DFT-HSE06 run on ordered Mg0.5Hg0.25Cd0.25S (I-42m) finished: computed lowest direct bandgap = 2.58 eV, computed SOC-corrected band gap = 2.56 eV
DFT-HSE06 run on RbSnIO6 (P6322) finished: mean atomic volume = 17.2 Å^3/atom
RPBE run on ordered chalcopyrite zinc tin phosphide, (110) surface finished: RPBE adsorption energy of H = -0.38 eV
r2SCAN+rVV10 run on PrCrO3 (Pnma) (remark: 4f moments left out) finished: magnetic moment per atom = 0.00 μB per atom
the study of a defect (r2SCAN, against HSE06's band edges) run on ordered Ga0.75Al0.25P (I-42m), Si at the P position finished: defect formation energy E_f (E_F at midgap, most favorable chemical potentials) = 0.77 eV
DFT-r2SCAN run on chromium gallium carbide MAX phase, without spin polarization finished: shear modulus G = 136 GPa, Young's modulus = 333 GPa
DFT-r2SCAN run on Lu2BiO2 (I4/mmm) finished: magnetic moment per atom = 0.00 μB per atom
HSE06+D3 run on PbSnTeSe (R3m) finished: computed lowest direct bandgap = 0.34 eV, computed SOC-corrected band gap = 0.12 eV, density = 7.61 g/cc, ΔE vs. competing phases = 29 meV atom⁻¹
DFT-r2SCAN run on LaGdO2 (I41/amd), (100) surface finished: work function φ = 2.87 eV
r2SCAN+rVV10 run on Mn5Co3 (Im-3m) finished: shear modulus G = 106 GPa, Young's modulus = 259 GPa
DFT-r2SCAN run on TaVC2 (R-3m) finished: ΔE_f = -0.58 eV per atom
DFT-r2SCAN run on Ti5Al2CN2 (R-3m) finished: ΔE_f = -1.22 eV per atom
DFT-r2SCAN run on Rb3SnBr6 (R-3) finished: ΔE_f = -1.53 eV per atom
DFT-r2SCAN run on CaY2Ga6 (P6/mmm), (30-32) surface finished: work function φ = 3.88 eV
DFT-r2SCAN run on FeCoB2 (P21/m) finished: mean atomic volume = 7.8 Å^3/atom
DFT-PBEsol run on V2Mo2C3 (C2/m) finished: B_0 = 262 GPa
DFT-r2SCAN run on PbYCuS3 (Pnma), face: (0 1 3) finished: area fraction of {013} facets in the Wulff shape = 24 %
DFT-r2SCAN run on Ba2Sr(BO3)2 (C2/m) finished: mean atomic volume = 14.7 Å^3/atom
DFT-r2SCAN run on Al10Ge2O19 (Cmc21) finished: B_0 = 157 GPa
DFT-r2SCAN run on Nb15MoB16 (Cmm2) finished: density = 7.61 g/cc, ΔE vs. competing phases = 0 meV atom⁻¹, atomization energy per atom = 7.12 eV per atom, DOS at the Fermi level = 0.26 per eV per atom
HSE06, as a correction to r2SCAN+rVV10 run on zinc blende ZnS, (110) surface finished: IP (HSE06) = 6.76 eV, depth of the HSE06 conduction band minimum below the vacuum level = 3.32 eV [measured: ionisation energy = 7.5 eV ((110) face, photoemission), electron affinity = 3.8 eV ((110) face, photoemission ionisation energy minus band gap)]
DFT-PBEsol run on ThGa2 (I41/amd) finished: magnetic moment per atom = 0.00 μB per atom
DFT-r2SCAN run on TiCu2P (I41/amd), (110) surface finished: surface energy σ = 1.49 J/m^2
DD-r2SCANH run on monocalcium aluminate (P21) finished: computed band gap E_g = 8.08 eV